First-principles data

crystal & space group & system & theory & remark & result & observed \\
\hline
magnesium tin oxide (MgSnO2) & Aem2 & neutral Sn vacancy (V_{Sn}), 32 atoms per supercell & HSE06+D3(BJ) & - & calculated maximum gap around the Fermi energy 2.284 eV; calculated gap between the highest occupied and lowest unoccupied levels 2.284 eV & - \\
scandium gallium aluminum nitride (ScGa3Al3N7) & R3m & Zn at the Ga position (Zn_{Ga}) (site 2 of 3), 8.33% Zn substitution & HSE06 hybrid DFT & - & calculated maximum gap around the Fermi energy 2.348 eV; calculated gap between the highest occupied and lowest unoccupied levels 0.000 eV & - \\
Cu2In2S6Si & Cc & - & DD-r2SCANH & - & calculated maximum gap around the Fermi energy 1.776 eV; calculated gap between the highest occupied and lowest unoccupied levels 1.776 eV & - \\
strontium tin oxide (Sr3Sn2O7) & Cmcm & - & mBEEF & - & calculated maximum gap around the Fermi energy 3.180 eV; calculated gap between the highest occupied and lowest unoccupied levels 3.180 eV & - \\
C4Si3Ti & Amm2 & Hf at the Ti position (Hf_{Ti}), on 1 of 6 sublattice sites & HSE06 hybrid DFT & doubtful: the cell isn't fully relaxed & calculated maximum gap around the Fermi energy 2.296 eV; calculated gap between the highest occupied and lowest unoccupied levels 2.296 eV & - \\
fergusonite LaNbO4 & - & Se at the O position (Se_{O}) (site 2 of 2), on 1 of 16 sublattice sites & BEEF-vdW & - & calculated maximum gap around the Fermi energy 2.290 eV; calculated gap between the highest occupied and lowest unoccupied levels 2.290 eV & undoped LaNbO4 (monoclinic fergusonite, C2/c): band gap 4.35 eV (powder, UV-vis diffuse reflectance) \\
Rb2SSb2Se3 & P1 & Cl at the Se position (Cl_{Se}) (site 2 of 3), on 1 of 12 sublattice sites & r2SCAN0 & - & calculated maximum gap around the Fermi energy 2.440 eV; calculated gap between the highest occupied and lowest unoccupied levels 2.440 eV; net spin magnetic moment per cell 1 μ_B; largest single-site spin moment (m_max) 0.321 μ_B & - \\
Br6Hg3Se2Zr & P2_1/c & - & GGA-PBEsol & - & calculated maximum gap around the Fermi energy 2.008 eV; calculated gap between the highest occupied and lowest unoccupied levels 2.008 eV & - \\